HSE gives MgHf2In3 in P2/m a V/N of 21 Å³ per atom.
Experimentally, unstrained ZnCN2 (I-42d) has a volume of 13.16 Å³/atom (293 K, diffraction). PET-MAD-S 1.6 (machine-learned potential) gives rhombohedral ZnCN2 in R-3m (-2.4% biaxial strain in the (11-20) plane) a V/N of 10 Å³ per atom.
GGA-PBEsol gives tetragonal Bi2O2ClI in P4mm a V/N of 21 Å³ per atom.
GGA-PBEsol gives rhombohedral Al3InP3As in R3m a V/N of 22 Å³ per atom.
r²SCAN gives HfZn in P4/mmm a V/N of 18 Å³ per atom.
r2SCAN+rVV10 predicts that orthorhombic FeMnZrP2 in F222 has a V/N of 13 Å³ per atom.
LDA gives cubic TiGe in P213 a V/N of 15 Å³ per atom.
Experimentally, unstrained SrO2 (I4/mmm) has a volume of 13.76 Å³/atom (diffraction). GGA-PBEsol predicts that orthorhombic SrO2 in Immm (+1% uniaxial strain along [100]) has a V/N of 15 Å³ per atom.
r²SCAN predicts that AgAl2S3I in Cm has a V/N of 25 Å³ per atom.
r²SCAN predicts that orthorhombic InRu3Sc2 in Cmmm has a V/N of 16 Å³ per atom.
r2SCAN+SOC gives TiAuAl2 in P4/mmm a V/N of 16 Å³ per atom.
GGA-PBEsol predicts that rhombohedral Cd3SrC4N8 in R-3m has a V/N of 14 Å³ per atom.
r²SCAN predicts that tetragonal SnHgCuNaSe4 in I-4 (+2.4% biaxial strain in the (110) plane) has a V/N of 28 Å³ per atom.
r²SCAN predicts that tetragonal SnAg2Ca in P4/mmm has a V/N of 22 Å³ per atom.
HSEsol+SOC predicts that HfIr2Zn in P4/mmm has a V/N of 15 Å³ per atom.
In the lab, unstrained IrV (P4/mmm) shows a volume of 14.00 Å³/atom (diffraction). r²SCAN predicts that L10 IrV (+1% biaxial strain in the (100) plane) has a V/N of 14 Å³ per atom.